First-principles data

Calculations on interstitial Ne in Sc3GaN (space group Pm-3m) with DFT (r2SCAN) yield a Ne binding energy (one added atom) of -4.05 eV, a change in cell volume induced by one extra neon atom of 11.3 Å³ and a change in total magnetic moment of the cell on adding one Ne atom of 0.00 Bohr magnetons.
With r2SCAN+rVV10, against HSE06's band edges, we obtain for an interstitial Pd atom in β-indium(II) selenide a defect donor level below the conduction band edge of 1.16 eV and a deepest defect transition level, from the nearer of the VBM and CBM of 0.05 eV.
Calculations on kravtsovite (PdAg2S) with DFT (r2SCAN) yield a formation energy per atom of -0.2 eV per atom.
Calculations on Lu2WO6 (space group P2/c) with r2SCAN+rVV10 yield a K0 of 185 GPa.
With hybrid DFT (HSE06), we obtain for BeTe (space group Fm-3m) a volumetric mass density of 6.00 g/cc and a ΔE vs. competing phases of 590 meV per atom. Measurements on BeTe (zincblende, F-43m) find a density of 5.09 g/cm³ (calculated (X-ray) density).
With hybrid DFT (HSE06), we obtain for Sr2GaSnN (space group P21/m) a calculated direct band gap of 0.94 eV and a calculated energy gap including spin-orbit interaction of 0.15 eV.
Calculations on Ba4ZrO6 (space group R-3c) with DFT (r2SCAN) yield an energy of the self-trapped hole level above the valence band maximum of 1.37 eV and an EST(h⁺) of 0.407 eV.
With DFT (r2SCAN), we obtain for the (110) C15 ZrFe2 surface (space group Fd-3m) a surface formation energy of 2.5 J/m^2.
Calculations on HoScTe (space group P4/nmm) with r2SCAN+rVV10 (remark: 4f moments left out; the magnetic order is undecided) yield a maximum local moment m_max of 0.47 Bohr magnetons, a saturation magnetization of 0.00 T, an absolute spin polarisation at the Fermi level of 0.00 % and a lowest energy among non-FM spin configurations, referenced to FM of -2 meV per magnetic atom.
With DFT (r2SCAN), we obtain for BaCu2Te2 (space group Pnma) a formation energy per atom of -0.9 eV per atom.
With r2SCAN+U, we obtain for CaLaMnNbO6 (space group Pc) a cell volume per atom of 13 Å^3/atom.
Calculations on Cu3In2GaSe6 (space group C2) with the study of doping limits (r2SCAN+rVV10, against HSE06's band edges) yield an n-type doping limit below the CBM of 0.10 eV and a lowest Fermi level attainable by p-type doping, referenced to the VBM of -0.22 eV.
With DFT (r2SCAN), we obtain for La3CoO7 (space group Cmcm) a volumetric mass density of 6.42 g/cc, a ΔE vs. competing phases of 74 meV per atom and an energy of cohesion of 6.11 eV per atom.
With DFT (r2SCAN), we obtain for the (112) Pt4Si surface (space group P4/nmm) a surface formation energy of 1.7 J/m^2.
Calculations on Y2Hf2O5Se2 (space group I4/mmm) with r2SCAN+rVV10 yield a cell volume per atom of 17 Å^3/atom.
With r2SCAN+rVV10, we obtain for GeSiS3 (space group P21/c) a volumetric mass density of 2.82 g/cc, a ΔE vs. competing phases of 26 meV per atom and an energy of cohesion of 4.17 eV per atom.
Calculations on the (112) surface of ZrMoMn (space group Imma) with DFT (r2SCAN) yield a surface formation energy of 2.4 J/m^2.
With DFT (r2SCAN), we obtain for Sc5GeS4 (space group I4/m) a volumetric mass density of 3.85 g/cc, a ΔE vs. competing phases of 5 meV per atom, an energy of cohesion of 5.49 eV per atom and a DOS at EF of 0.41 per eV per atom.
Calculations on La15Cu16InO48 (space group R3) with r2SCAN+U yield a rigidity modulus of 80 GPa and an elastic modulus (E) of 207 GPa.
Calculations on spinel cadmium gallium oxide (start: r²SCAN) with GW (G₀W₀@r2SCAN) yield a calculated band gap of 3.8 eV. Measurements on it find a band gap of 3.5 eV (powder, diffuse reflectance).
Calculations on KHTeOF4 (space group P21) with r2SCAN+rVV10 yield a rigidity modulus of 9 GPa and an elastic modulus (E) of 24 GPa.
Calculations on Cs3Ta(O2)4 (space group I-42m) with DFT (r2SCAN) yield a cell volume per atom of 19 Å^3/atom.
With DFT (r2SCAN), we obtain for In4SnS4 (space group Pa-3) a magnetic moment of 0.0 μB per atom.
With evGW0 from r2SCAN, we obtain for 2H-WSe2 (space group P63/mmc) a minimum direct band gap (evGW0) of 1.98 eV. In the lab, it shows a smallest direct gap of 1.73 eV (2H).